First-principles data

At the r2SCAN0 level, HfAu3 (Pmmn) shows a lattice parameter a of 4.835 Å, a b of 6.015 Å and a cell parameter along the c axis of 4.891 Å. According to revTPSS, HoN (Fm-3m) has a lattice parameter a of 4.852 Å. Measurements on it find a = 4.877 Å (NaCl type). At the PBE0 level, alpha-SrAl2O4 shows a lattice parameter a of 5.162 Å, a b of 8.825 Å, a cell parameter along the c axis of 8.462 Å and a unit cell parameter beta of 93.55 degrees. In the lab, it shows a = 8.447, b = 8.816, c = 5.163 Å (diffraction, on the paper's own axes). According to r2SCAN+rVV10, Heusler Pd2TiSn (Fm-3m) has a lattice parameter a of 6.394 Å. In experiments on it, a = 6.335 Å (cubic MnCu2Al-type full Heusler, 300 K, powder XRD). At the r2SCAN0 level, NaIn(TeO3)2 (Pbca) shows a lattice parameter a of 8.294 Å, a b of 13.546 Å and a cell parameter along the c axis of 10.577 Å. In experiments on NaIn(TeO3)2 (Pbca), a = 8.265, b = 13.568, c = 10.673 Å (298 K, diffraction, on the paper's own axes). At the DFT (PBE) level, monoclinic TlGaSe2 (remark: it relaxed far from the starting structure) shows a lattice parameter a of 11.040 Å, a b of 11.006 Å, a cell parameter along the c axis of 16.046 Å and a unit cell parameter beta of 99.46 degrees. In experiments on it, a = 10.772, b = 10.771, c = 15.636 Å (monoclinic layered, literature crystal structure, on the paper's own axes). At the r2SCAN+D4 level, GdAs (Fm-3m) shows a lattice parameter a of 5.868 Å. In experiments on GdAs (Fm-3m), a = 5.854 Å. According to BEEF-vdW, LuNi (Pnma) has a lattice parameter a of 6.927 Å, a b of 4.123 Å and a cell parameter along the c axis of 5.369 Å. At the PBE0 level, MnPSe3 (R-3) shows a lattice parameter a of 6.405 Å and a cell parameter along the c axis of 22.621 Å. In experiments on MnPSe3 (R-3), a = 6.387, c = 19.996 Å (rhombohedral layered van der Waals, hexagonal setting, diffraction). At the PBE+D3 level, TaNi3 (P21/m) shows a lattice parameter a of 4.500 Å, a b of 5.074 Å, a cell parameter along the c axis of 8.562 Å and a unit cell parameter beta of 100.85 degrees. Measurements on it find a = 4.532, b = 5.125, c = 8.632 Å (quoted cell, on the paper's own axes). At the HSE06 hybrid DFT level, rock-salt MgS (Fm-3m) shows a lattice parameter a of 5.199 Å. Experimentally, MgS (Fm-3m) has a = 5.19 Å (cF8). According to r2SCAN meta-GGA, Zr2Ga (I4/mcm) has a lattice parameter a of 6.705 Å and a cell parameter along the c axis of 5.430 Å. Measurements on Zr2Ga (I4/mcm) find a = 6.712, c = 5.443 Å (CuAl2 type).